First-principles data

orthorhombic Cu3Au2Zn8 in #65 was studied in r2SCAN meta-GGA, where its atomic volume equals 15.6 A^3/atom.
monoclinic Cs2Cd2Se2S in #12 was studied in r²SCAN+rVV10, where its atomic volume equals 32.9 A^3/atom.
monoclinic CaSbF5 in #14 was studied in r2SCAN meta-GGA, where its atomic volume equals 14.5 A^3/atom.
tetragonal LiTlMnBr4 in #82 was studied in r²SCAN+U+rVV10, where its atomic volume equals 31.1 A^3/atom.
Within r²SCAN+rVV10, monoclinic K5Pb2S5 in #12 is found to have an atomic volume of 30.6 A^3/atom.
Zn2Ga5 in C2/c was studied in r2SCAN meta-GGA, where its atomic volume equals 17.1 A^3/atom.
cubic BaPdP in #198 was studied in r2SCAN meta-GGA, where its atomic volume equals 24.0 A^3/atom.
CaNiCu in Cm was studied in r2SCAN meta-GGA, where its atomic volume equals 18.2 A^3/atom.
cubic Rb2NaEuCl6 in #225 was studied in r²SCAN+rVV10, where its atomic volume equals 30.0 A^3/atom.
Cs3LiPu2Br9 in P-3m1 was studied in r²SCAN+U, where its atomic volume equals 37.5 A^3/atom.
Na3LiNp2Se6 in C2/m was studied in r²SCAN+rVV10, where its atomic volume equals 24.9 A^3/atom.
orthorhombic MnPt5 in #65 was studied in r2SCAN meta-GGA, where its atomic volume equals 15.1 A^3/atom.
Within r²SCAN+rVV10, Rb2SmInI6 in R3 is found to have an atomic volume of 47.0 A^3/atom.
Within r2SCAN meta-GGA, orthorhombic Sr2GdCu2GaO7 in #46 is found to have an atomic volume of 13.1 A^3/atom.
Within r²SCAN+rVV10, triclinic C10H18O4Pb in #2 is found to have an atomic volume of 8.8 A^3/atom.
Within r2SCAN meta-GGA, tetragonal Rh2ZrSn in #139 is found to have an atomic volume of 16.9 A^3/atom.
Within r2SCAN meta-GGA, cubic LaCuAuIn in #216 is found to have an atomic volume of 21.9 A^3/atom.
hexagonal ScCo2Ga3 in #191 was studied in r2SCAN meta-GGA, where its atomic volume equals 14.6 A^3/atom.
Within r2SCAN meta-GGA, tetragonal Sr2MgAg3Ga4 in #115 is found to have an atomic volume of 22.3 A^3/atom.
Within r²SCAN+rVV10, NbTeS4 in P-1 is found to have an atomic volume of 24.0 A^3/atom.
MnCoNi14 in Amm2 was studied in r2SCAN meta-GGA, where its atomic volume equals 10.7 A^3/atom.
Within r²SCAN+U, Ag3PuCl6 in R-3 is found to have an atomic volume of 26.3 A^3/atom.
Experiment gives CrB (Cmcm) a volume of 8.50 Å³/atom (diffraction). Within r2SCAN meta-GGA, orthorhombic CrB is found to have an atomic volume of 8.3 A^3/atom.
Within r²SCAN+U, triclinic ordered Na1.5Li1.5MnCO7P in #1 is found to have an atomic volume of 11.2 A^3/atom.
Within r2SCAN meta-GGA, orthorhombic Sc4AsSe2 in #63 is found to have an atomic volume of 21.0 A^3/atom.
Within r2SCAN meta-GGA, orthorhombic SrLaIn4 in #44 is found to have an atomic volume of 29.1 A^3/atom.
Within r2SCAN meta-GGA, tetragonal Pd2AgZn3 in #123 is found to have an atomic volume of 14.5 A^3/atom.
Within r²SCAN+U, monoclinic NaYCoWO6 in #4 is found to have an atomic volume of 11.5 A^3/atom.
Within r2SCAN meta-GGA, Ti9NbAl2 in P4/mmm is found to have an atomic volume of 16.9 A^3/atom.
Within r2SCAN meta-GGA, monoclinic K2SrPuO4 in #10 is found to have an atomic volume of 17.4 A^3/atom.
cubic Y2PdZn in #225 was studied in r2SCAN meta-GGA, where its atomic volume equals 22.0 A^3/atom.
Within r2SCAN meta-GGA, monoclinic CaLaY4 in #12 is found to have an atomic volume of 35.4 A^3/atom.